Simulation summary

crystal & space group & functional & result & experiment \\
\hline
potassium tetrathioantimonate & I-43m, No. 217 & r²SCAN+rVV10 & E_form -1.07 eV atom⁻¹ & - \\
SrOs2O6 (strontium osmium oxide) & R32, No. 155 & r²SCAN & highest magnetic moment on any atom 0.96 μB; saturation magnetic polarisation Js 0.00 T & - \\
CsAg3Se2 & P-3m1 & GGA-PBE & magnetic moment 0.00 μB/atom & - \\
LiVSi2O6 pyroxene & - & r²SCAN+U & volume 10.4 Å3/atom & volume = 10.33 Å³/atom (293 K, diffraction) \\
double perovskite Ba2YSbO6 & Fm-3m, No. 225 & r²SCAN & density 6.44 g/cm³; cohesive energy of the solid 5.73 eV atom⁻¹ & - \\
hexagonal lanthanum(III) bromide & P6_3/m, No. 176 & r²SCAN & volume 31.8 Å3/atom & volume = 30.98 Å³/atom (diffraction) \\
phosphorus(V) chloride & P-43m, No. 215 & rev-vdW-DF2 & magnetic moment 0.00 μB/atom & - \\
Na11HgMo4F22 (sodium mercury molybdenum fluoride) & P1, No. 1 & r²SCAN+U & calculated smallest direct band-gap energy Eg,dir 1.96 eV & - \\
Hf3Ni2IrH3 (hafnium nickel iridium hydride) & C2/c, No. 15 & r²SCAN & density 13.41 g/cm³; cohesive energy of the solid 5.27 eV atom⁻¹; N(EF) 0.233 per eV per atom & - \\
calcium titanosilicate & Cmme, No. 67 & r²SCAN & E_form -3.23 eV atom⁻¹ & CaTiSiO5 (P21/c): formation enthalpy = -613.95 kcal/mol (298 K) \\
Fe2ReN3 (iron rhenium nitride) & P-6m2, No. 187 & r²SCAN & density 9.88 g/cm³; cohesive energy of the solid 5.18 eV atom⁻¹; N(EF) 0.302 per eV per atom & - \\
RbCu2F6 & I41/amd & r²SCAN & degree of spin polarisation of a current flowing in the best direction 97 %; largest altermagnetic splitting between spin-up and spin-down bands 0.55 eV; avg. altermagnetic splitting ΔE_avg 0.178 eV; stabilization energy of the best altermagnetic state over the best non-altermagnetic state 11.5 meV per magnetic atom & - \\